formula & space group & system & method & remark & result & expt. \\
\hline
AgCl$_6$Cs$_2$Sb double perovskite & - & +5.4% [110]/[001] shear strain & PBE & - & strain energy per atom 2.371 meV per atom; stress in shear 0.444 GPa & - \\
Ba$_2$Cu$_3$LuO$_6$ & #123 & (110) plane strained biaxially by +2% & r2SCAN & - & V/N 15.0 Å^3/atom & unstrained Ba2Cu3LuO6 (P4/mmm): volume = 14.55 Å³/atom (diffraction) \\
PtTe$_4$Ti & #10 & P = 2 GPa & PBE+D3(BJ) & - & total magnetic moment per atom 0.03 Bohr magnetons per atom & - \\
Cd$_2$MgSe$_6$Zn$_3$ & #157 & under uniaxial strain of +1.2% in the [1$\bar{1}$00] direction & PBEsol & - & computed smallest direct gap 1.092 eV & - \\
MoS$_4$W & - & 2D sheet, in-plane strain: +1.5%, biaxial & RPBE & - & ionization energy 5.51 eV & - \\
SSn & - & 2D sheet, in the unit cell of SnSe & PBE & - & CBM depth below vacuum 3.39 eV & - \\
layered perovskite LaO$_7$RbTa$_2$ & - & (110) plane strained biaxially by +2% & PET-OMAD-S (machine-learned potential) & - & V/N 15.8 Å^3/atom & - \\
ClCs & #225 & in the unit cell of RbCl & GW (G0W0@PBE) & - & computed smallest direct gap 7.688 eV & unstrained ClCs (Pm-3m): band gap = 8.3 eV \\
SrPt2As2 & P4/nmm & -1.6% biaxial strain in the (100) plane & PET-OMat-S (machine-learned potential) & - & strain energy per atom 5.120 meV per atom; ⟨σ$_∥$⟩ (tension positive) -2.578 GPa & - \\
FePtSr & #74 & - & PBEsol & - & a-axis length 5.143 angstrom; length of lattice vector b 5.675 angstrom; c-axis lattice parameter 7.635 angstrom; density 10.09 g/cm3; avg. NN distance r$_{NN}$ 2.788 angstrom; shortest Sr–neighbor distance in the first coordination shell 3.088 angstrom & - \\
rocksalt AgCl & - & under uniaxial strain of -1.5% in the [110] direction & PBEsol & without LO-TO splitting & highest-frequency Γ mode without LO–TO splitting 124 cm-1 & unstrained AgCl (Fm-3m): highest zone-centre phonon = 105 cm⁻¹ (290 K, far-infrared reflection) \\
BiNaSeTe & #156 & - & PBE & - & formation energy per atom -0.46 eV/atom & - \\